Simulation summary

## stannite Cu2ZnGeSe4 (space group I-42m), -1% biaxial strain in the (100) plane
PBEsol results
volume per atom: 21 Å³ per atom
experimental value: unstrained Cu2ZnGeSe4 (I-42m): volume 21.73 Å³/atom (diffraction)

## Rb$_2$SnH$_5$F (space group I4mm, tetragonal), uniaxial ε_[100] = +2.25%, ε$_⊥$ = 0
HSE06 results
calculated lowest direct bandgap: 3.212 eV
median photon energy of the optical transitions: 8.896 eV
strain energy E$_s$: 0.431 meV/atom
stress along the uniaxial loading direction (positive for tension): 0.499 GPa

## Cs$_5$HF$_4$ (space group C2/m, monoclinic)
TASK results
calculated lowest direct bandgap: 5.607 eV

## Ni$_2$Ag$_2$In$_5$Bi (space group P3m1, trigonal), (0001) plane strained biaxially by +3%
r2SCAN results
D(E) averaged from about 0.2 eV below to about 0.2 eV above E$_F$: 0.414 states/eV per atom
strain energy E$_s$: 12.01 meV/atom
⟨σ$_∥$⟩ (tension positive): 2.940 GPa

## Mo$_2$W$_2$PdPt$_7$ (space group Pmm2, orthorhombic), (001) plane strained biaxially by -1.5%
r2SCAN results
largest Pt–ligand distance in the first coordination shell: 2.853 angstrom
relative change in the (001) interplanar spacing: 1.129 %

## In3Se4 (space group R-3m), -3.6% uniaxial strain along [1-100], other dimensions held
HSE06+D3(BJ) results
calculated VBM–CBM gap: 0.0 eV
experimental value: In3Se4 (phase not stated): optical gap 0.55 eV (approximate, self-doped n-type)

## C$_{16}$Co$_3$CrNO$_{14}$ (space group P2$_1$/m, monoclinic), under 6 GPa pressure
HSE06 results
calculated lowest direct bandgap: 2.961 eV

## Ni$_2$In$_3$Bi (space group Fmm2, orthorhombic), at the lattice parameters of Ag$_2$In$_3$Bi
WC results
D(E) averaged from about 0.2 eV below to about 0.2 eV above E$_F$: 0.661 states/eV per atom